First-principles data

Ba3As2 [P-3m1] was studied in DFT-PBEsol (remark: doubtful), where its length of lattice vector c equals 6.881 Å. Within DFT (r2SCAN), Na2CoSnI6 [R3] is found to have a net magnetization of 0.30 μ_B/atom. Rb2CaThO4 [P2/m] was studied in DFT (r2SCAN), where its lowest optical phonon frequency at Γ (imaginary shown as negative) equals 54.33 cm^-1, its direction-averaged optical dielectric constant equals 3.330 and its orientationally averaged refractive index in the long-wavelength limit equals 1.825. Within DFT (r2SCAN), Zr3SiS [Cmcm] is found to have a cell volume per atom of 19.4 Å^3/atom. Within hybrid DFT (HSE06), CuGe2Sb3 [Imm2] is found to have a density of states N(E) averaged over approximately EF ± 0.2 eV of 0.085 states/eV per atom. TiNbWN3 [P-6] was studied in RPA@r2SCAN, where its formation energy from the elements equals -1.12 eV/atom. Within PBEsol+SOC, Mn2OsSi [Pmmm] (+1.2% biaxial strain in the (100) plane) (remark: doubtful) is found to have a density of states N(E) averaged over approximately EF ± 0.2 eV of 0.548 states/eV per atom, a highest spin moment of any atom of 2.699 Bohr magnetons and a largest magnitude of the atomic orbital moment μL of 0.044 Bohr magnetons. LuCoBN [P4/nmm] was studied in hybrid DFT (HSE06), where its bulk modulus B equals 222 GPa. Within vdW-DF3-opt2, AgIO3 (silver iodate) [R3m] is found to have a lowest optical phonon frequency at Γ (imaginary shown as negative) of -90.43 cm^-1. RuSi2 [I4/mcm] was studied in WC, where its density of states N(E) averaged over approximately EF ± 0.2 eV equals 0.434 states/eV per atom. Within EAM (force field), TaNiCuAl [F-43m] is found to have a polycrystalline longitudinal elastic wave velocity vl of 3.849 km s⁻¹, a vt (polycrystal) of 1.487 km s⁻¹ and a Debye temperature ΘD from the average sound velocity of 208.5 K. Within MS0, CsI (cesium iodide) [P63/mmc] is found to have a cell volume per atom of 74.3 Å^3/atom. Experiment gives CsI (Pm-3m) a volume of 47.62 Å³/atom (diffraction). Within r2SCAN+D3(BJ), ZrTi2Se6 [P-3m1] (-1.2% uniaxial strain along [1-100]) is found to have an a of 3.599 Å, a length of lattice vector c of 18.23 Å, a ρ of 5.329 g cm⁻³, an average nearest-neighbor distance of 2.587 Å, a shortest bond length from Ti to its first coordination sphere of 2.555 Å and a longest Ti–neighbour distance in the first coordination sphere of 2.567 Å. Within DFT-PBEsol, Si5C [Imm2] is found to have a cell volume per atom of 16.2 Å^3/atom. Cu2InBS4 [I-4] was studied in DFT (LDA), where its cell volume per atom equals 16.5 Å^3/atom. Within TM, metacinnabar (mercury sulfide) (remark: doubtful: it includes the strain energy of another functional's geometry) is found to have a formation energy from the elements of -0.12 eV/atom. When it is measured, the formation enthalpy is -53.6 kJ/mol (black, cubic). Sn2Ge4Si3C3 [P1] was studied in DFT (r2SCAN), where its ρ equals 4.957 g cm⁻³, its average nearest-neighbor distance equals 2.154 Å, its a equals 6.382 Å, its unit-cell parameter b equals 6.390 Å, its length of lattice vector c equals 6.493 Å and its mean nearest-neighbor distance dNN(Ge) equals 2.069 Å. B3GaN4 [P3m1] was studied in GFN1-xTB (tight binding), where its lowest optical phonon frequency at Γ (imaginary shown as negative) equals 152.1 cm^-1. Within DFT-PBEsol, Zr3Mo [Imma] is found to have a cell volume per atom of 19.8 Å^3/atom. K2TeBr4I2 [I4/m] (+3% biaxial strain in the (001) plane) was studied in DFT-PBEsol, where its static relative permittivity equals 10.5. NiAu2Si [I4/mmm] was studied in hybrid DFT (HSE06), where its density of states N(E) averaged over approximately EF ± 0.2 eV equals 0.346 states/eV per atom and its average electron speed at the Fermi level equals 8.496 10⁵ m/s. Within PET-OMat-S (machine-learned potential), VAu2 [Immm] (remark: not the ground state; doubtful: it relaxed to a cell whose proportions differ from the given one's by over 8%) is found to have a polycrystalline shear modulus in the Voigt-Reuss-Hill approximation of 38.50 GPa, an E_Hill of 104.9 GPa, a Poisson's ratio (Hill) of 0.362, a polycrystalline longitudinal elastic wave velocity vl of 3.478 km s⁻¹, a vt (polycrystal) of 1.619 km s⁻¹ and a Debye temperature ΘD from the average sound velocity of 212.1 K. Within DFT (r2SCAN), Pd2CuSn4 [R-3m] (at 2 GPa) is found to have a density of states N(E) averaged over approximately EF ± 0.2 eV of 0.341 states/eV per atom. Within hybrid DFT (HSE06), ZnHg3Te4 [R3m] is found to have a calculated smallest direct gap of 0.268 eV.